Simulation summary

According to BLYP, RhCuAl2 [No. 99] (-2% equibiaxial strain in (001)) has a density of states within about 0.2 eV of the Fermi level of 0.435 states/eV per atom, a mean Fermi velocity of 4.907 10⁵ m/s, an energy relative to the unstrained cell of 6.858 meV/atom and a mean in-plane stress, positive in tension of -3.665 GPa.

At the GGA-PBE level, hcp Li [No. 194] (under +3.6% shear between [11-20] and [1-100]) shows a lowest optical phonon at the zone centre (negative if imaginary) of 117.2 cm⁻¹.

According to GGA-PBEsol, BAlNP [No. 160] has a density of 3.003 g/cm³, a mean distance to the nearest neighbour of 1.766 Å, a lattice constant a of 3.159 Å, a lattice constant c of 15.89 Å and a mean distance from the B site to its first shell of neighbours of 1.590 Å.

According to SevenNet-l3i5 (machine-learned potential), Ta2MoOs [Fm-3m] (-1.5% biaxial strain in the (001) plane) has a volume of 16.4 Å³/atom.

According to GGA-PBEsol, Na2Ge2Se5 [Cmcm] has a volume of 27.2 Å³/atom. In experiments on it, the volume is 27.66 Å³/atom (diffraction).

At the PBE+U level, AgMn3F7 [No. 74] shows a lattice constant a of 7.426 Å, a lattice constant b of 11.00 Å and a lattice constant c of 7.684 Å.

At the GGA-PBE level, MgGeN2 [No. 156] (+0.5% equibiaxial strain in (0001)) shows a volume of 12.4 Å³/atom.

According to GGA-PBEsol, SrBa2F6 [P-3m1] has a shear modulus (Hill average) of 27.21 GPa, a Young's modulus (Hill average) of 71.57 GPa, an elastic constant C11 of 98.71 GPa, an elastic constant C12 of 47.24 GPa and an elastic constant C13 of 46.55 GPa.

According to GGA-PBE, an ultrathin sheet of WS2 (uniaxial ΔL/L0 = +3.2% along the in-plane direction orthogonal to a shortest lattice vector) has a lowest optical phonon at the zone centre (negative if imaginary) of 278.4 cm⁻¹.

At the DFT-LDA level, InB3N2As2 [No. 25] shows an energy of formation of 0.27 eV/atom.

At the HSEsol level, an ultrathin sheet of ZrS2 shows an ionization energy of 7.05 eV.

At the PET-OMAD-S+D3(BJ) (machine-learned potential) level, MgCdZnS3 [No. 156] shows a shear modulus (Hill average) of 19.30 GPa, a Young's modulus (Hill average) of 52.83 GPa, an elastic constant C11 of 97.35 GPa, an elastic constant C12 of 51.84 GPa, an elastic constant C13 of 47.97 GPa and an elastic constant C33 of 113.3 GPa.